Simulation summary

crystal	space group	system	theory	remark	result	experimental value
CuSbSn2	R3m	-	optB88-vdW	doubtful	mean Fermi velocity 8.319 10⁵ m/s	-
HfMoTiZn	F-43m	-	PET-OMat-S (machine-learned potential)	-	lowest optical phonon at the zone centre (negative if imaginary) 149.2 cm⁻¹	-
InSSbSe2	P3m1	+4.5% [11-20]/[1-100] shear strain	LAK	-	calculated smallest direct gap 0.994 eV	-
BCd2ClN2	C2/c	-	HSE06 hybrid DFT	-	calculated band gap 2.61 eV	-
Hf2SSe5Sn	Cm	uniaxial [010] strain of +2%	r2SCAN+D3(BJ)	-	volume 25.7 Å³ per atom	-
Al3As4Ga	I-42m	-	DFT (PBEsol)	without LO-TO splitting	highest zone-center phonon 371 cm⁻¹	-
Cl6NS2Sb	Immm	under 0.5 GPa pressure	PBEsol+D3	-	calculated smallest direct gap 0.689 eV	-
RhSbV	F-43m	-	HSE06 hybrid DFT	-	magnetic moment 0.53 μB per atom	-
AlInNa2S2Se2	C2	-	r2SCAN meta-GGA	-	volume 26.2 Å³ per atom	-
AgAlS2	P3m1	+1% biaxial strain in the (10-10) plane, other dimensions held	SCAN+rVV10	-	calculated band gap 2.19 eV	unstrained AgAlS2 (I-42d): band gap 3.19 eV (single crystal, 300 K, thermoreflectance)
MgP4Si2Zn	I-4	-	DFT (PBEsol)	-	formation energy -0.35 eV per atom	-
GeN4O2Ti3	P1	-	DFT (PBEsol)	-	formation energy -1.53 eV per atom	-
Hg8S3SeTe4	P3m1	at the lattice parameters of Cd8S3SeTe4	r2SCAN meta-GGA	-	mean distance to the nearest neighbour 2.643 Å; mean distance from the Hg site to its 4 nearest neighbours 2.712 Å	-
LiO2Sc	P63/mmc	-	PBEsol+U	-	lowest optical phonon at the zone centre (negative if imaginary) -131.1 cm⁻¹; mean electronic relative permittivity 3.756; long-wavelength refractive index (mean over directions) 1.938; birefringence (extraordinary less ordinary index) -0.295	-
GaIr2Zn	P4/mmm	-	DFT (PBEsol)	-	formation energy -0.33 eV per atom	-
LaO4Ta	I41/amd	-	r2SCAN meta-GGA	-	formation energy -3.46 eV per atom	-
wurtzite CdO	P63mc	-1% uniaxial strain along [1-100]	r2SCAN meta-GGA	-	lowest optical phonon at the zone centre (negative if imaginary) 55.69 cm⁻¹	-
As5BGa2In2	I-4m2	-	DFT-LDA	-	shear modulus (Hill average) 37.98 GPa; Young's modulus (Hill average) 97.20 GPa; elastic constant C11 123.0 GPa; elastic constant C12 38.39 GPa; elastic constant C13 54.71 GPa; elastic constant C33 121.5 GPa	-
YCu4Zn2	I4/mmm	+2.25% biaxial strain in the (001) plane	DFT (PBEsol)	without LO-TO splitting	highest zone-center phonon 281 cm⁻¹	-
Pb3Se2SnTe2	Fmm2	-	DFT (PBEsol)	-	calculated band gap 0.00 eV	-
Ti3InB4	Pmmm	-	MACE-MPA-0 (machine-learned potential)	-	volume 11.0 Å³ per atom	-
AsAuTe4	C2/m	uniaxial [100] strain of +1.5%	vdW-DF3-opt1	-	volume 26.8 Å³ per atom	-
TaNbVN3	P3	-	DFT (PBEsol)	-	density of states within about 0.4 eV of the Fermi level 0.271 states/eV per atom; shear modulus (Hill average) 175.7 GPa; Young's modulus (Hill average) 441.5 GPa; elastic constant C11 517.1 GPa; elastic constant C12 222.2 GPa; elastic constant C13 145.6 GPa	-
Cs2Li2O4Sn	C2/m	-	revTPSS	-	calculated smallest direct gap 3.080 eV	-